First-principles data

According to PET-OMat-S+D3(BJ) (machine-learned potential), ordered GaTe<sub>0.5</sub>Se<sub>0.5</sub> (R3m, #160) has a V/N of 27.2 A^3/atom.
Measurements on ZnO (P63mc) find a volume of 11.90 Å³/atom (293 K, diffraction). According to rigid-ion Morse (force field), BCT-ZnO has a V/N of 12.1 A^3/atom.
According to r2SCAN, the zirconium titanium molybdenum nitride ZrTiMoN<sub>3</sub> (Pm, #6) has a V/N of 10.6 A^3/atom.
At the GFN1-xTB (tight binding) level, ordered Ga<sub>0.2</sub>Al<sub>0.8</sub>As<sub>0.4</sub>P<sub>0.6</sub> (P1, #1) shows a V/N of 21.7 A^3/atom.
At the MACE-MPA-0 (machine-learned potential) level, ordered Hf<sub>0.5</sub>Zr<sub>0.5</sub>SiO<sub>4</sub> (Pm, #6) shows a V/N of 11.0 A^3/atom.
In the lab, LiNbO3 (R3c) shows a volume of 10.62 Å³/atom (300 K, diffraction). According to PET-MAD-S 1.6 (machine-learned potential), ferroelectric LiNbO3 (R3c) has a V/N of 10.5 A^3/atom.
According to r2SCAN+rVV10, ordered Sn<sub>0.5</sub>Si<sub>0.125</sub>Ge<sub>0.375</sub>O<sub>2</sub> (Imm2, #44) has a V/N of 10.4 A^3/atom.
In experiments on HgTe (F-43m), the volume is 34.01 Å³/atom (diffraction). At the PET-OMat-S+D3(BJ) (machine-learned potential) level, zincblende HgTe shows a V/N of 35.2 A^3/atom.
Experimentally, TaC (Fm-3m) has a volume of 11.04 Å³/atom (diffraction). At the r2SCAN+D3(BJ)-ATM level, rock-salt TaC (Fm-3m) shows a V/N of 11.0 A^3/atom.
According to PET-MAD-S 1.6 (machine-learned potential), ordered Zr<sub>0.5</sub>Ti<sub>0.5</sub>Si<sub>2</sub> (P2<sub>1</sub>/m, #11) has a V/N of 15.4 A^3/atom.
At the PBE level, Pb2RuSnO6 (I4/m) shows a V/N of 13.4 A^3/atom.
According to PBEsol+U, ordered Cd<sub>0.75</sub>Zn<sub>0.25</sub>Te (P-43m, #215) has a V/N of 32.7 A^3/atom.
According to PET-OMat-S (machine-learned potential), Ag2LiZn (P4/mmm) has a V/N of 15.9 A^3/atom.
According to PBEsol, Ge2Hf3SiN8 (Pm) has a V/N of 14.2 A^3/atom.
When NiMn (Pm-3m) is measured, the volume is 13.23 Å³/atom (diffraction). At the PBE level, B2 NiMn (Pm-3m) shows a V/N of 12.4 A^3/atom.
At the PBEsol level, NbCoNiSi2 (I-4m2) shows a V/N of 12.6 A^3/atom.
At the r2SCAN level, ordered Sr<sub>0.5</sub>Ca<sub>0.5</sub>Zn<sub>2</sub>P<sub>2</sub> (C2/m, #12) shows a V/N of 19.8 A^3/atom.
According to PBEsol, the Fe-Pt-Ni compound FePtNi (P3m1, #156) has a V/N of 12.6 A^3/atom.
At the PBE+D3(BJ) level, InGaS3 (R3c) shows a V/N of 20.0 A^3/atom.
At the SevenNet-l3i5 (machine-learned potential) level, MgZn3O4 (Pm-3m) shows a V/N of 10.1 A^3/atom.
Measurements on CdTe (F-43m) find a volume of 34.01 Å³/atom (diffraction). At the PET-MAD-S 1.6 (machine-learned potential) level, zinc-blende CdTe (F-43m) shows a V/N of 35.2 A^3/atom.
At the PET-OMAD-S+D3(BJ) (machine-learned potential) level, InGa<sub>2</sub>Al<sub>3</sub>P<sub>3</sub>As<sub>3</sub> (Cm, #8) shows a V/N of 21.7 A^3/atom.
According to r2SCAN, wurtzite-derived Zn<sub>3</sub>WN<sub>4</sub> has a V/N of 12.2 A^3/atom.
According to RPBE, L12 Ag<sub>3</sub>Au has a V/N of 18.9 A^3/atom.